Computed values

As measured, Al2GaN3 (alloy, P63mc) has a band gap of 4.87 eV (film, optical transmittance and reflectance). At the HSE06@PBE level, Al2GaN3 in Cm (+3% axial strain along [100] at fixed cross-section) shows a theoretical band gap Eg of 4.12 eV.